Calculated properties

DFT (PBEsol) run on tetragonal Ag5FCl4 (I4/mmm, tetragonal), (100) biaxial strain, ε = +1% finished: lattice constant c = 5.252 Å, ρ_calc = 5.663 g/cc, nearest-neighbor distance averaged over all atoms = 2.504 Å, distance from fluorine to the closest atom in its first coordination shell = 2.404 Å, longest F–X distance (X = first-shell neighbor) = 2.626 Å, lattice strain Δd/d0 of the (100) planes = -1.543 %
DFT (PBEsol) run on tetragonal WMoO6 (P4mm, tetragonal), (001) biaxial strain, ε = -1.6% (remark: doubtful) finished: lattice constant c = 4.034 Å, distance from molybdenum to the closest atom in its first coordination shell = 1.710 Å
DFT (r2SCAN) run on orthorhombic Cu2Al2HfSnO8 (Imm2, orthorhombic) (remark: doubtful: two programs disagree under PBEsol) finished: lattice constant c = 8.983 Å
DFT (PBE) run on tetragonal SrNi2As2 (I4/mmm, tetragonal) (remark: doubtful) finished: lattice constant c = 10.47 Å, average Ni-site bond length (8 nearest neighbors) = 2.666 Å [measured: a = 4.137, c = 10.188 Å (ThCr2Si2-type tetragonal, single crystal, 124 K, single-crystal x-ray diffraction)]
DFT (PBE) run on Pb3HfTi2O9 (P4mm) (remark: doubtful) finished: lattice constant c = 13.74 Å
DFT (PBE) run on W3MoO12 (P4) (remark: doubtful) finished: lattice constant c = 8.122 Å, distance from tungsten to the closest atom in its first coordination shell = 1.736 Å
rev-vdW-DF2 run on tetragonal CuSn3O4 (P4mm, tetragonal), (100) biaxial strain, ε = +1.5% finished: lattice constant c = 9.200 Å, ρ_calc = 5.884 g/cc, nearest-neighbor distance averaged over all atoms = 2.133 Å, distance from copper to the closest atom in its first coordination shell = 1.937 Å, longest Cu–X distance (X = first-shell neighbor) = 1.979 Å, lattice strain Δd/d0 of the (100) planes = -1.106 %
rev-vdW-DF2 run on tetragonal ZnPbO2 (P4mm, tetragonal), -3% uniaxial strain parallel to [100] finished: lattice constant c = 4.076 Å, ρ_calc = 7.737 g/cc, nearest-neighbor distance averaged over all atoms = 2.109 Å, distance from oxygen to the closest atom in its first coordination shell = 1.993 Å, longest O–X distance (X = first-shell neighbor) = 2.078 Å, average transverse strain = 1.471 %
rev-vdW-DF2 run on rhombohedral SnSb2Se2Te2 (R3m, rhombohedral), +1% uniaxial strain parallel to [1-100] finished: lattice constant c = 40.01 Å, ρ_calc = 6.167 g/cc, nearest-neighbor distance averaged over all atoms = 2.938 Å, distance from selenium to the closest atom in its first coordination shell = 2.841 Å, longest Se–X distance (X = first-shell neighbor) = 3.242 Å, average transverse strain = -0.333 %
DFT (PBE) run on CaMg (R-3m), C2/m order finished: lattice constant c = 18.01 Å, ρ_calc = 1.622 g/cc, nearest-neighbor distance averaged over all atoms = 3.496 Å
DFT (PBE) run on wurtzite magnesium monoxide, (10-10) biaxial strain, ε = -2% finished: lattice constant c = 5.011 Å, ρ_calc = 2.815 g/cc, nearest-neighbor distance averaged over all atoms = 1.977 Å, distance from oxygen to the closest atom in its first coordination shell = 1.977 Å, longest O–X distance (X = first-shell neighbor) = 1.996 Å, lattice strain Δd/d0 of the (10-10) planes = 1.952 % [measured: unstrained MgO (periclase, Fm-3m): density 3.56 g/cm³ (listed as specific gravity)]
DFT (PBEsol) run on trigonal CaMg2Sb2 (P-3m1, trigonal), (10-10) biaxial strain, ε = +1.2% finished: lattice constant c = 7.542 Å, ρ_calc = 3.911 g/cc, nearest-neighbor distance averaged over all atoms = 2.917 Å, distance from calcium to the closest atom in its first coordination shell = 3.229 Å, longest Ca–X distance (X = first-shell neighbor) = 3.258 Å, lattice strain Δd/d0 of the (10-10) planes = -0.765 % [measured: unstrained CaMg2Sb2 (Al2CaSi2 type, P-3m1): density 3.95 g/cm³ (direct density measurement); unstrained CaMg2Sb2 (P-3m1): a = 4.649, c = 7.561 Å (polycrystal, powder X-ray diffraction)]
r²SCAN+D3(BJ) run on gray elemental selenium, (0001) biaxial strain, ε = -0.5% finished: lattice constant c = 5.033 Å, ρ_calc = 4.893 g/cc, nearest-neighbor distance averaged over all atoms = 2.385 Å, distance from selenium to the closest atom in its first coordination shell = 2.385 Å, longest Se–X distance (X = first-shell neighbor) = 2.385 Å, lattice strain Δd/d0 of the (0001) planes = 0.224 % [measured: unstrained Se (gray, hexagonal, P3121): density 4.809 g/cm³; unstrained Se (γ, P3121): a = 4.36, c = 4.96 Å]
DFT (PBEsol) run on PX-phase lead(II) titanate, (110) biaxial strain, ε = +1% finished: lattice constant c = 3.810 Å, ρ_calc = 6.863 g/cc, nearest-neighbor distance averaged over all atoms = 1.919 Å, distance from lead to the closest atom in its first coordination shell = 2.234 Å, longest Pb–X distance (X = first-shell neighbor) = 2.583 Å, lattice strain Δd/d0 of the (110) planes = -0.660 % [measured: unstrained PbTiO3 (I4/m): a = 12.385, c = 3.82 Å (293 K, synchrotron powder diffraction); unstrained PbTiO3 (P4mm): density 7.9 g/cm³ (single crystal)]
DFT (PBEsol) run on hexagonal Rh5B4 (P63/mmc, hexagonal), (10-10) biaxial strain, ε = -1.2% finished: lattice constant c = 19.85 Å, ρ_calc = 9.789 g/cc, nearest-neighbor distance averaged over all atoms = 2.106 Å, distance from rhodium to the closest atom in its first coordination shell = 2.059 Å, longest Rh–X distance (X = first-shell neighbor) = 2.308 Å, lattice strain Δd/d0 of the (10-10) planes = 1.477 % [measured: unstrained Rh5B4 (hexagonal, P63/mmc): a = 3.306, c = 20.394 Å, density 9.6 g/cm³ (theoretical density)]
DFT (PBEsol) run on hexagonal MoSiC2 (P63mc, hexagonal), (10-10) biaxial strain, ε = +2% finished: lattice constant c = 11.34 Å, ρ_calc = 5.208 g/cc, nearest-neighbor distance averaged over all atoms = 1.938 Å, distance from silicon to the closest atom in its first coordination shell = 1.872 Å, longest Si–X distance (X = first-shell neighbor) = 1.983 Å, lattice strain Δd/d0 of the (10-10) planes = -1.329 %